DFT results

Within r2SCAN, the lithium strontium gallium nitride LiSrGaN2 (P2_1/c, No. 14) is found to have a mean atomic volume of 13.1 Å^3/atom. When LiSrGaN2 (C2/m) is measured, the volume is 13.00 Å³/atom (diffraction).

Within r2SCAN, Ba3Ca2Si2N6 (C2/c, No. 15) is found to have an enthalpy of formation of -1.23 eV per atom.

the silver zinc aluminum oxide AgZn2AlO4 (I-42m, No. 121) was studied in HSE06, where its calculated VBM–CBM gap equals 1.92 eV.

the lanthanum nickel phosphide LaNi8P2 (C2/m, No. 12) was studied in r2SCAN, where its mean atomic volume equals 12.5 Å^3/atom.

The (110) surface of Mg14Ag13 (Pm-3m) was studied in r2SCAN, where its specific surface energy equals 0.94 J m-2.

Within r2SCAN, the manganese iron silicide MnFeSi (P3m1, No. 156) is found to have a density of 7.21 g cm⁻³, an energy relative to the most stable decomposition products of 133 meV atom⁻¹, a cohesive energy of the solid of 4.41 eV per atom and a total DOS at the Fermi energy of 0.32 per eV per atom.

Within r2SCAN+U, the tungsten oxide W10O29 (P2/m, No. 10) (remark: the magnetic order is undecided) is found to have a largest atom-resolved magnetic moment of 0.08 Bohr magnetons, a saturation magnetization of 0.01 T and a modulus of the electron spin polarization P(EF) of 7 %.

LuAsSe (Pnma, No. 62) was studied in r2SCAN+rVV10, where its density equals 8.70 g cm⁻³, its energy relative to the most stable decomposition products equals -24 meV atom⁻¹, its cohesive energy of the solid equals 5.02 eV per atom and its total DOS at the Fermi energy equals 0.01 per eV per atom.

the scandium cobalt boride ScCoB4 (Pbam, No. 55) was studied in r2SCAN, where its enthalpy of formation equals -0.65 eV per atom.

Within HSE06, Yb2V2O7 (Fd-3m) is found to have a calculated minimum direct band gap of 2.23 eV.

Within HSE06, Ag16BiAl15Se8S24 (P1, No. 1) is found to have a net magnetization of 0.00 μB/atom.

Within HSE06, Hg2Cd2ZnSe5 (I-4m2) is found to have a calculated minimum direct band gap of 0.75 eV.